Computed values

In experiments on PbSe (Fm-3m), the cohesive energy is 523 kJ/mol, or 2.71 eV per atom (heats of formation). In experiments on PbSe (clausthalite, Fm-3m), the density is 8.284 g/cm³ (single crystal). Calculations on PbSe (I41/a) with PBE yield a density ρ of 7.47 g/cm3, an energy relative to the most stable decomposition products of 108 meV per atom and a cohesive energy of the solid of 3.24 eV/atom.
Calculations on trigonal Be2Br2F3K (No. 150) with HSE06 yield a volume per atom of 23.1 Å3/atom.
Calculations on tetragonal INaSnTe (No. 123) with r2SCAN+rVV10 yield a magnetic moment of 0.00 μ_B/atom.
Experiment gives AuSiTh (P-6m2) a volume of 21.81 Å³/atom (diffraction). With r2SCAN, we obtain for hexagonal AuSiTh (No. 187) a volume per atom of 22.3 Å3/atom.
Calculations on yavapaiite-type BaMoO8P2 with HSE06 yield a calculated band gap of 1.72 eV.
With r2SCAN+rVV10, we obtain for tetragonal PrSbZr (No. 139) a volume per atom of 27.2 Å3/atom.
Calculations on orthorhombic AsBaNa (No. 62) with DD-r2SCANH with spin-orbit coupling yield a calculated band gap of 1.94 eV.
With r2SCAN, we obtain for monoclinic CdNa2O4Pb (No. 12) a ΔHf of -1.43 eV/atom.
With r2SCAN+rVV10, we obtain for SrBiO2Cl (Cmcm) a density ρ of 6.18 g/cm3, an energy relative to the most stable decomposition products of -55 meV per atom and a cohesive energy of the solid of 4.57 eV/atom.
Calculations on orthorhombic Ba3K2S3Se3 (No. 25) with r2SCAN+rVV10 yield a calculated band gap of 1.85 eV.
Calculations on rhombohedral CaCrF6 (No. 148) with r2SCAN+U yield a largest atomic magnetic moment of 1.64 μB, a magnetisation μ0M of 0.20 T and an energy gain of the FM state over the most stable alternative spin configuration of 0.0 meV per magnetic atom.
Calculations on orthorhombic PtS2Tl2 (No. 55) with r2SCAN yield a bulk modulus B0 of 45 GPa.
With r2SCAN+U, we obtain for orthorhombic FeLi3O4 (No. 31) a volume per atom of 10.3 Å3/atom.
With PBE, we obtain for hexagonal Al2Mg4Y3 (No. 189) a volume per atom of 24.6 Å3/atom.
With PBE, we obtain for trigonal BaNiO6Pb2 (No. 162) a density ρ of 6.64 g/cm3, an energy relative to the most stable decomposition products of 65 meV per atom and a cohesive energy of the solid of 4.38 eV/atom.
With r2SCAN, we obtain for La2CoCu3Si4 (P42/nnm) a volume per atom of 16.9 Å3/atom.